When ordered Cd0.25Zn0.75O [P3m1] (+0.75% biaxial strain in the (0001) plane) is calculated with PBEsol, the lattice constant a is 3.318 Å, the lattice constant c is 10.80 Å, the density is 6.005 g/cm³, the mean distance to the nearest neighbour is 1.989 Å, the shortest distance from Cd to its first shell of neighbours is 2.145 Å and the longest distance from Cd to its first shell of neighbours is 2.206 Å.
When MoSn2S6 [C2/m] (+1% uniaxial strain along [100]) is calculated with rev-vdW-DF2, the lattice constant a is 19.69 Å, the lattice constant b is 3.517 Å, the lattice constant c is 5.593 Å, the density is 4.509 g/cm³, the mean distance to the nearest neighbour is 2.489 Å and the shortest distance from Sn to its first shell of neighbours is 2.561 Å.
We ran PBEsol on L12 Ni3Ge (at 6 GPa) and found that its lattice constant a is 3.495 Å, its density is 9.670 g/cm³, its mean distance to the nearest neighbour is 2.472 Å, its shortest distance from Ni to its first shell of neighbours is 2.472 Å, its longest distance from Ni to its first shell of neighbours is 2.472 Å and its change in volume is -2.563 %. In the lab, Ni3Ge (Pm-3m) at ambient pressure shows a = 3.572 Å.
We ran PBE on kesterite copper magnesium tin sulfide (+3% biaxial strain in the (001) plane) and found that its lattice constant a is 5.675 Å, its lattice constant c is 10.72 Å, its density is 3.832 g/cm³, its mean distance to the nearest neighbour is 2.375 Å, its shortest distance from Mg to its first shell of neighbours is 2.478 Å and its longest distance from Mg to its first shell of neighbours is 2.478 Å.
When ordered Hf0.25Ti0.75O2 [Cm] (-1.2% biaxial strain in the (010) plane) is calculated with PBEsol, the lattice constant a is 12.28 Å, the lattice constant b is 3.834 Å, the lattice constant c is 6.554 Å, the density is 5.068 g/cm³, the mean distance to the nearest neighbour is 1.871 Å and the shortest distance from Hf to its first shell of neighbours is 1.974 Å.
When zincblende Sn0.5Ge0.5 (at 3 GPa) is calculated with PBE, the lattice constant a is 6.091 Å, the density is 5.624 g/cm³, the mean distance to the nearest neighbour is 2.638 Å, the shortest distance from Sn to its first shell of neighbours is 2.638 Å, the longest distance from Sn to its first shell of neighbours is 2.638 Å and the change in volume is -5.660 %.
When iron distannide [Fmmm] (-1% uniaxial strain along [001]) is calculated with PBE, the lattice constant a is 5.277 Å, the lattice constant b is 9.289 Å, the lattice constant c is 9.309 Å, the density is 8.538 g/cm³, the mean distance to the nearest neighbour is 2.743 Å and the shortest distance from Sn to its first shell of neighbours is 2.794 Å.
When ordered In0.5Ga0.5P [P3m1] (+1.5% biaxial strain in the (0001) plane) is calculated with PBE, the lattice constant a is 4.102 Å, the lattice constant c is 13.28 Å, the density is 4.231 g/cm³, the mean distance to the nearest neighbour is 2.463 Å, the shortest distance from In to its first shell of neighbours is 2.542 Å and the longest distance from In to its first shell of neighbours is 2.585 Å.